With DFT-r2SCAN, we obtain for trigonal Cs2 K1 Nb3 O9 (P3m1) an E_f of -2.66 eV per atom.
Calculations on Ti4N (Pm-3m) (on the lattice of Zr4N) with DFT-HSE06 (remark: doubtful: the cells may be in different spin or electronic states, so their differences needn't come from the stated change) yield a mean density of states in a window of roughly ±0.2 eV centred on EF of 0.574 states/eV per atom.
With DFT-HSE06, we obtain for monoclinic Ga1 La1 Se2 (P21) ((001) in-plane biaxial strain of +2%) a volume per atom of 25.8 Å³/atom.
Calculations on tetragonal Nb7 V1 (I4/mmm) with GFN1-xTB (tight binding) yield a compression modulus of 122 GPa.
Calculations on NaAgO2 (C2/c) with AM05 yield an effective mass of electrons of 1.41 m_e.
Calculations on MoN2 (P63/mmc) with B3LYP yield a calculated lowest direct band-gap energy E_dir of 2.056 eV.
As measured, unstrained GeO2 (rutile, P42/mnm) has a band gap of 4.68 eV (10 K, optical absorption). With DFT-PBEsol, we obtain for rutile germanium oxide (P42/mnm) (+1% uniaxial strain parallel to [110]) a calculated electronic band gap of 1.51 eV.
With PET-MAD-S 1.6 (machine-learned potential), we obtain for rhombohedral ordered GaP0.4As0.6 (R3m) a lattice thermal conductivity (κxx + κyy + κzz)/3 at 300 K of 30.05 W/(m K), a lattice thermal conductivity perpendicular to the c axis at 300 K of 33.51 W/(m K) and an average lattice thermal conductivity of the isotopically pure crystal at 300 K of 30.70 W/(m K).
With DFT-PBEsol, we obtain for tetragonal Cu1 Hg2 S4 Sb1 (I-42m) an effective mass of electrons of 0.45 m_e.
Calculations on tetragonal Ga5 Ir1 Sc1 (P4/mmm) with DFT-r2SCAN (remark: without LO-TO splitting) yield a highest-frequency Γ mode without LO–TO splitting of 258 cm^-1.
With SOGGA, we obtain for orthorhombic C3 Hf1 Nb2 (Immm) a volume per atom of 11.3 Å³/atom.
Calculations on tetragonal Ca1 H6 Mg2 (P4/mmm) with LAK yield a volume per atom of 11.7 Å³/atom.
With DFT-HSE06, we obtain for Pt5SiP (P4/mmm) (remark: doubtful: it includes the strain energy of another functional's geometry) an E_f of -0.48 eV per atom.
Calculations on monoclinic Au2 Ba1 Bi2 (P21/m) (same cell size and shape as BaAu2Sb2) with DFT-r2SCAN yield a mean density of states in a window of roughly ±0.2 eV centred on EF of 0.318 states/eV per atom.
With DFT-PBEsol, we obtain for hexagonal In3 Ti4 (P6/mmm) a mean density of states in a window of roughly ±0.2 eV centred on EF of 0.559 states/eV per atom.
Calculations on trigonal Be5 Hg1 S3 Se3 (P3m1) with evGW0@r2SCAN yield a calculated electronic band gap of 2.62 eV.
With DFT-PBEsol, we obtain for RbLiMg3O4 (Cm) an εs of 9.2.
Calculations on Mg4ZrAg (P4/mmm) with MACE-MPA-0 (machine-learned potential) yield a volume per atom of 21.0 Å³/atom.
In experiments on AgCNS (Pnnm), the volume is 20.16 Å³/atom (diffraction). Calculations on orthorhombic AgCNS (Pnnm) with PET-OMAD-S+D3(BJ) (machine-learned potential) yield a volume per atom of 17.9 Å³/atom.
With PBEsol+DMFT, we obtain for cubic Mg1 Rh1 Ru1 Si1 (F-43m) a largest paramagnetic-state d-shell local moment at long times of 0.065 μ_B, a largest instantaneous d-electron local moment of 1.361 μ_B and a quasiparticle mass renormalisation of 1.117.
With HISS, we obtain for hexagonal Co3 Ni2 Pd1 (P-6m2) ((11-20) in-plane biaxial strain of -0.5%) (remark: doubtful: the run may have ended in a false, metastable or unconverged electronic or spin state) a volume per atom of 13.2 Å³/atom.
Measurements on AlPO4 (P3121) find a volume of 12.86 Å³/atom (diffraction). With DFT-r2SCAN, we obtain for AlPO4 (P21) a volume per atom of 15.3 Å³/atom.
Experimentally, MgO (Fm-3m) has a volume of 9.35 Å³/atom (300 K, diffraction). With DFT-PBEsol, we obtain for MgO (F-43m) a volume per atom of 12.0 Å³/atom.
With DFT-PBEsol, we obtain for hR24-tungsten triboride (R-3m) an elastic stiffness c33 of 475.2 GPa, an elastic stiffness c44 of 277.8 GPa, a VRH Poisson's ratio of 0.177, a polycrystalline longitudinal sound velocity of 7.978 km/s, a transverse wave speed cT in a polycrystalline solid of 4.997 km/s and a θD^el of 785.7 K.
With PET-OMat-S+D3(BJ) (machine-learned potential), we obtain for orthorhombic Li3 S2 Sb1 Se2 (Fmm2) a volume per atom of 22.3 Å³/atom.
With MS2, we obtain for orthorhombic ruthenium diboride (under +1.5% shear between [001] and [100]) a mean density of states in a window of roughly ±0.2 eV centred on EF of 0.183 states/eV per atom.
Calculations on monoclinic ordered In0.75Al0.25Sb0.5As0.5 (C2) (1.5 GPa) with DFT-HSE06 yield a calculated electronic band gap of 0.94 eV.
Calculations on tetragonal ordered K0.25Rb0.75SrBi (I4mm) (under biaxial strain of +3.6% in the (001) plane, other dimensions fixed) with SevenNet-0+D3(BJ) (machine-learned potential) (remark: doubtful: it relaxed to a cell whose proportions differ from the given one's by over 8%) yield a strain energy Es of 12.27 meV atom⁻¹ and a mean in-plane stress (negative in compression) of 1.090 GPa.
Calculations on orthorhombic Al7 Cu1 (Cmmm) with DFT-r2SCAN yield a lattice constant a of 5.543 angstrom, a unit-cell parameter b of 7.984 angstrom, a unit-cell edge length c of 5.540 angstrom, a volumetric mass density of 3.419 g/cm³ and an average nearest-neighbor distance of 2.746 angstrom.
With DFT-r2SCAN, we obtain for rhombohedral La1 P1 Se1 Sr1 (R3m) ((0001) in-plane biaxial strain of +0.8%) (remark: without LO-TO splitting) a highest-frequency Γ mode without LO–TO splitting of 240 cm^-1.
With DD-r2SCANH, we obtain for monoclinic N1 O1 Sb1 (Cc) ((001) in-plane biaxial strain of -0.5%) a calculated electronic band gap of 3.69 eV.
With DFT-r2SCAN, we obtain for monoclinic ordered Al0.5In0.5GaNAs (Pm) ((001) in-plane biaxial strain of +4.5%) a longest Ga–X distance (X = first-shell neighbor) of 2.071 angstrom and an εzz (z normal to the (001) plane) of -2.967 %.